Calculated properties

[BEEF-vdW] As1 Cu3 S4 (P-43m), -2% biaxial strain in the (111) plane: mean density of states in a window of roughly ±0.2 eV centred on E_F = 0.388 states/eV per atom, energy relative to the unstrained structure = 6.137 meV/atom, ⟨σ_∥⟩ (tension positive) = -2.571 GPa
[LDA] KBaHgSb (P-43m): hole effective mass (harmonic mean over directions) = 0.294 m_e
[PET-OMat-S (machine-learned potential)] Cd3 S2 Te1 (Cm), +1.5% biaxial strain in the (001) plane: cell volume per atom = 29.9 A^3/atom
[MACE-MPA-0 (machine-learned potential)] In2 O6 Sr3 (I4/mmm): formation enthalpy = -2.31 eV atom⁻¹
[MS-PBEl] WPt2S4Se2 (P3m1): reflectance at 589 nm = 37.90 %, n(589 nm) = 3.434, extinction coefficient at 589 nm = 1.568, n(193 nm) = 2.293, extinction coefficient at 193 nm = 1.762
[PBEsol] simple cubic BaBiO3: K_0 = 120 GPa; vs experiment: BaBiO3 (C2/m): bulk modulus = 157 GPa (high-pressure X-ray diffraction)
[r2SCAN] Cu2GeTe3 (Cc): mean density of states in a window of roughly ±0.4 eV centred on E_F = 0.195 states/eV per atom
[PBEsol] F6 Mg1 Ti1 (P-31c): cell volume per atom = 12.5 A^3/atom
[MS1] Ca1 Rh3 Sn2 (P6/mmm): cell volume per atom = 19.6 A^3/atom
[r2SCAN] ordered Hf0.75Ti0.25P (P3m1): mean density of states in a window of roughly ±0.4 eV centred on E_F = 0.309 states/eV per atom
[LDA] Sr2Zr3O8 (C2/m), at 12 GPa: hole effective mass (harmonic mean over directions) = 1.855 m_e
[PBEsol] rock-salt RbF, -2% uniaxial strain along [110]: min. optical phonon freq. at Γ (imag. as negative) = 143.6 1/cm, average ε_∞ = 2.149, long-wavelength refractive index n_∞ averaged over polarisation directions = 1.466; vs experiment: unstrained RbF (Fm-3m): electronic permittivity = 1.9 (table mostly at 300 K), refractive index = 1.394 (at 750 nm)
[BEEF-vdW] Mn1 Pt1 S4 (C2/m) (remark: without LO-TO splitting): highest optical phonon frequency at Γ = 326 1/cm
[HSE06] C5 Mo1 Si2 Ti2 (P3m1), P3m1 order with 12% unlike pairs (remark: doubtful: it includes the strain energy of another functional's geometry): formation enthalpy = 0.01 eV atom⁻¹
[BEEF-vdW] Ca1 Fe5 (P6/mmm): mean density of states in a window of roughly ±0.2 eV centred on E_F = 1.081 states/eV per atom, spin polarization near the Fermi level = -35.46 %, largest local magnetic moment (spin contribution) = 2.428 μ_B
[r2SCAN] S2 Se2 Sn7 Te3 (R-3m): cell volume per atom = 28.4 A^3/atom
[MACE-MPA-0 (machine-learned potential)] Nb2Hf2C3 (R3m): formation enthalpy = -0.71 eV atom⁻¹
[MGGAC] Hg2 Sn1 Te4 Zn1 (P-4m2): hole effective mass (harmonic mean over directions) = 0.742 m_e
[LDA] B2 IrAl (Pm-3m), +1.5% uniaxial strain along [001], other dimensions held (remark: doubtful): average band velocity magnitude at E_F = 3.993 10⁵ m/s
[HSE06+D3] C1 O2 (Pbcn), at 8 GPa (remark: without LO-TO splitting): highest optical phonon frequency at Γ = 2500 1/cm; vs experiment: C1 O2 (alpha-C1 O2 (cubic), Pa-3): highest zone-centre phonon = 2344 cm⁻¹ (film, 65 K, infrared transmission spectroscopy)
[HSE06] Ge6 S1 Se6 Sn2 Te1 (Imm2): calculated bandgap energy = 0.62 eV
[HSE06] Cs4 O4 Rh1 (C2/m): net magnetic moment μ = 0.33 Bohr magnetons per atom
[PBEsol] In4 S4 Se1 Te1 (C2/m): mean bond length between the In site and its 5 nearest neighbours = 2.745 Å
[HSE06] Cu1 Pd2 Ta1 (P4/mmm), on the lattice of TaAu2Cu: calculated bandgap energy = 0.00 eV